{"compound": "scheelite-type yttrium orthovanadate", "space_group": "I4₁/a, tetragonal", "method": "PBE0-1/3+SOC", "theoretical bandgap energy [eV]": 6.21, "measured": "YVO4 (I41/amd): band gap = 3.8 eV"}
{"compound": "BaFeO₆S", "space_group": "P312, trigonal", "method": "r2SCAN meta-GGA", "theoretical bandgap energy [eV]": 1.00}
{"compound": "GaN₄Sc₂Y", "space_group": "Cmmm, orthorhombic", "system": "biaxially strained by -2.4% in the (001) plane", "method": "r²SCANh", "theoretical bandgap energy [eV]": 1.35}
{"compound": "damiaoite (In₂Pt)", "system": "+3% shear deformation between [110] and [001]", "method": "HSEsol", "theoretical bandgap energy [eV]": 0.00}
{"compound": "Au₅Sn", "space_group": "R32, rhombohedral", "system": "under 15 GPa pressure", "method": "HSE06 hybrid DFT", "theoretical bandgap energy [eV]": 0.00, "measured": "Au5Sn (R32) at ambient pressure: band gap = 0 eV (a metal, no gap)"}
{"compound": "ordered VCoSi₀.₂₅Ge₀.₇₅", "space_group": "P-43m, cubic", "method": "PBEsol+DMFT", "theoretical bandgap energy [eV]": 0.55}
{"compound": "Pb₄Se₄TeZn", "space_group": "I4/m, tetragonal", "method": "M05", "theoretical bandgap energy [eV]": 1.31}
{"compound": "n = 3 Ruddlesden–Popper O₁₀Sr₄Ti₃", "system": "biaxially strained by +1.6% in the (110) plane", "method": "TASK", "theoretical bandgap energy [eV]": 2.60, "measured": "O10Sr4Ti3 (I4/mmm): band gap = 3.39 eV (film, 49.3 nm, in the basal plane, ellipsometry and reflectivity)"}
{"compound": "uranium nitride bromide (UNBr)", "space_group": "P4/nmm, tetragonal", "method": "HSE06 hybrid DFT", "remark": "doubtful", "theoretical bandgap energy [eV]": 0.63}
{"compound": "Sr2NbO4", "space_group": "I4/mmm", "system": "at 20 GPa", "method": "HISS", "theoretical bandgap energy [eV]": 0.00}
{"compound": "AgCuHgS₄Sn", "space_group": "I-4, tetragonal", "system": "biaxially strained by +0.5% in the (100) plane", "method": "vdW-DF2", "theoretical bandgap energy [eV]": 0.00}
{"compound": "NaScBi2O6", "space_group": "R3", "system": "+3% biaxial strain in the (0001) plane", "method": "HSE06 hybrid DFT", "theoretical bandgap energy [eV]": 1.49}